Simulation summary

Formula & Space group & System & expt. & Theory & Remark & Result \\
\hline
tetragonal barium platinum silicide BaPtSi$_3$ & I4mm & (100) slab, 4.4-Å-thick slab & - & DFT-r2SCAN & - & average distance from each atom to its closest neighbor 2.616 Å; film thickness (nucleus to nucleus) 3.164 Å; shortest interatomic distance 2.392 Å \\
La2Ni2Ga3Al & Cmmm & (100) surface, 10.6 Å film & - & DFT-PBE & - & work function Φ 3.81 eV \\
2H-MoS2 & P63/mmc & neutral Mo interstitial, 24-atom cell & - & vdW-DF-cx & - & maximum local spin moment 0.028 μ_B \\
monoclinic HfSnS$_3$Se & Cm & 2D sheet, 2-layer-thick film & - & DFT (LDA) & doubtful & work function Φ 6.43 eV \\
monoclinic Lu-Zr-Au compound LuZrAu$_4$ & C2/m & (100) slab, 17.8-Å-thick slab & - & DFT-PBE & doubtful & N(E$_F$) 0.539 states/eV per atom \\
cubic sodium oxide (Na$_2$O) & Fm-3m & (111) slab, 16.0-Å-thick slab & - & DFT-PBE & - & ionization energy 2.76 eV \\
WMoSi4 & - & (010) film, about 8 Å thick ({001} on the underlying tetragonal axes), with As for the outermost Si & - & DFT-r2SCAN & doubtful & work function Φ 4.91 eV \\
titanium dioxide(B) & - & - & TiO2 (P42/mnm): volume = 10.41 Å³/atom (diffraction) & DFT-PBE & - & V/N 12.2 Å³ per atom \\
trigonal SnSi$_3$C$_2$Ge$_2$ & P3m1 & neutral Ge-site vacancy (site 1 of 2), supercell of 32 atoms & - & DFT-PBEsol & - & average displacement of first-nearest-neighbor atoms away from the defect site -0.508 Å; maximum change in position of a host atom 0.593 Å \\
trigonal niobium bismuth chloride NbBiCl & P3m1 & 2D sheet, 2-layer-thick film & - & DFT-PBEsol & - & D(E) averaged from about 0.2 eV below to about 0.2 eV above E$_F$ 0.550 states/eV per atom \\
hexagonal indium monosulfide (InS) & P6$_3$/mmc & - & InS (orthorhombic, Pnnm): band gap = 2.07 eV (4.2 K) & PBE+D3(BJ) & - & calculated bandgap 0.78 eV \\
orthorhombic iron cobalt boride FeCoB$_2$ & Amm2 & - & - & DFT-PBE & - & V/N 7.9 Å³ per atom \\
orthorhombic hafnium tin oxide HfSn$_3$O$_8$ & Cmmm & (010) slab, 6.9-Å-thick slab & - & DFT-PBE & - & ionization energy 7.60 eV \\
Zr2O2TeS & P21 & - & - & DFT-r2SCAN & - & E$_f$ -2.47 eV atom⁻¹ \\
rhombohedral Li$_4$Cl$_3$Br & R-3m & neutral Li-site vacancy (next to 6 Cl), supercell of 32 atoms & - & DFT-PBE & - & average displacement of first-nearest-neighbor atoms away from the defect site 0.068 Å; maximum change in position of a host atom 0.327 Å \\
rhombohedral CdGeBr$_6$ & R3 & 2D sheet, 1-layer slab & - & r²SCAN+D3(BJ) & - & cleavage energy 0.19 J m⁻² \\
monoclinic Si$_2$CO$_6$ & C2 & neutral interstitial H, supercell of 36 atoms & - & DFT-PBEsol & - & maximum change in position of a host atom 0.873 Å \\
antifluorite rubidium selenide & - & (111) slab, 4.6-Å-thick slab & - & PBE+D3(BJ) & - & γ$_{surf}$ 0.22 J m⁻² \\
orthorhombic titanium orthosilicate (TiSiO$_4$) & Cmmm & (100) slab, 6.3-Å-thick slab & - & DFT-PBE & - & ionization energy 7.78 eV \\
SnGeSSe & R3m & (11-20) surface, 6.0 Å film & - & PBE0@PBE & - & calculated smallest direct gap 2.380 eV \\
MnNiAl2 & P4/mmm & (110) surface, 4.0 Å film & - & DFT (LDA) & - & D(E) averaged from about 0.2 eV below to about 0.2 eV above E$_F$ 0.834 states/eV per atom; spin polarisation of the electronic states near the Fermi level -32.73 %; maximum local spin moment 2.950 μ_B \\
Mo$_4$Se$_3$STe$_4$ & - & 2D sheet & - & DFT-HSE06 & - & calculated bandgap 1.72 eV \\
zinc-blende tungsten carbide & - & - & WC (P-6m2): volume = 10.38 Å³/atom (diffraction) & PET-OMat-S (machine-learned potential) & - & V/N 13.0 Å³ per atom \\
tetragonal ruthenium zinc germanide Ru$_2$ZnGe & P4/mmm & (110) slab, 8.4-Å-thick slab & - & DFT-r2SCAN & - & γ$_{surf}$ 1.77 J m⁻² \\
monoclinic arsenic telluride (As$_2$Te$_3$) & C2/m & - & band gap = 1.0 eV (monoclinic, 0 K) & PBE0@PBE & - & calculated bandgap 0.96 eV \\
tetragonal tantalum iron bismuth antimonide Ta$_2$Fe$_2$BiSb & P-4m2 & - & - & DFT-r2SCAN & - & V/N 17.8 Å³ per atom \\
trigonal Cd$_2$ZnS$_2$Se & P3m1 & (11-20) slab, 6.2-Å-thick slab & - & DFT (LDA) & doubtful: it includes the strain energy of another functional's geometry & γ$_{surf}$ 0.48 J m⁻² \\
Li5Sn2 & R-3m & neutral Li vacancy (next to 5 Li and 3 Sn), 28-atom cell & - & r²SCAN+rVV10 & - & D(E) averaged from about 0.4 eV below to about 0.4 eV above E$_F$ 0.177 states/eV per atom \\
monoclinic Sn$_2$Ge$_2$SeTe$_3$ & Pm & Bi at the Sn position (8-fold site), 1/8 substitution & - & rev-vdW-DF2 & - & calculated E$_{LUMO}$ − E$_{HOMO}$ 0.000 eV \\
monoclinic Ta$_2$SSe$_3$ & Pm & 2D sheet, 1-layer slab & - & PBE+D3(BJ) & - & E$_f$ -0.79 eV atom⁻¹ \\
rhombohedral Ga$_5$Sb$_4$Bi & R3m & (11-20) slab, 4.4-Å-thick slab & - & DFT-PBE & - & average distance from each atom to its closest neighbor 2.661 Å; film thickness (nucleus to nucleus) 3.066 Å; shortest interatomic distance 2.646 Å \\
hexagonal TiSiC$_2$ & P6$_3$mc & (10-10) slab, 5.6-Å-thick slab & - & DFT-PBEsol & - & average distance from each atom to its closest neighbor 1.887 Å; film thickness (nucleus to nucleus) 5.027 Å; shortest interatomic distance 1.797 Å \\